DFT results

Within G0W0 with the Bethe-Salpeter equation (from r²SCAN), beta-HgCrO4 is found to have a theoretical G0W0+BSE optical gap of 2.48 eV, a lowest G₀W₀-BSE excitation energy at Q = 0 of 2.48 eV and a theoretical exciton binding energy Eb accounted for in the optical band gap of 0.50 eV.
Within G0W0 with the Bethe-Salpeter equation (from r²SCAN), SrSiF6·2H2O (No. 12) (remark: estimated for the indirect exciton, with the direct one at 9.08 eV) is found to have a theoretical G0W0+BSE optical gap of 8.97 eV.
CsMgAlF6 (No. 74) was studied in G0W0 with the Bethe-Salpeter equation (from r²SCAN) (remark: estimated for the indirect exciton, with the direct one at 10.79 eV), where its theoretical G0W0+BSE optical gap equals 10.61 eV.
Within G0W0 with the Bethe-Salpeter equation (from r²SCAN), SrCaSi2F12 (No. 3) is found to have a theoretical G0W0+BSE optical gap of 11.43 eV, a lowest G₀W₀-BSE excitation energy at Q = 0 of 11.43 eV and a theoretical exciton binding energy Eb accounted for in the optical band gap of 1.28 eV.
In the lab, InGaS3 (P61) shows a band gap of 2.73 eV (imaging spectroscopic ellipsometry). InGaS3 (Cmc21) was studied in G0W0 with the Wannier-Mott model (from r²SCAN) (remark: estimated for the indirect exciton, with the direct one at 3.09 eV, and with the binding by the Wannier-Mott model), where its theoretical G0W0+BSE optical gap equals 2.94 eV.
C20H18O2N4 (No. 2) was studied in G0W0 with the Bethe-Salpeter equation (from r²SCAN), where its theoretical G0W0+BSE optical gap equals 1.70 eV, its lowest G₀W₀-BSE excitation energy at Q = 0 equals 1.70 eV, its theoretical exciton binding energy Eb accounted for in the optical band gap equals 0.36 eV and its binding energy of the lowest-lying singlet exciton with one-shot GW energies equals 0.36 eV.
Within G0W0 with the Bethe-Salpeter equation (from r²SCAN), Cs5GeO3(NH)(NH2) (No. 1) (remark: estimated for the indirect exciton, with the direct one at 3.69 eV) is found to have a theoretical G0W0+BSE optical gap of 3.55 eV.
Within G0W0 with the Bethe-Salpeter equation (from r²SCAN), MgBO2F (No. 36) is found to have a theoretical G0W0+BSE optical gap of 7.22 eV, a lowest G₀W₀-BSE excitation energy at Q = 0 of 7.23 eV and a theoretical exciton binding energy Eb accounted for in the optical band gap of 1.46 eV.